Calculations on rutile MgF₂ (+2% biaxial strain in the (001) plane) with GW (G0W0@PBE) yield a calculated direct band gap of 10.99 eV. When unstrained MgF2 (P42/mnm) is measured, the band gap is 12.4 eV (reflectance).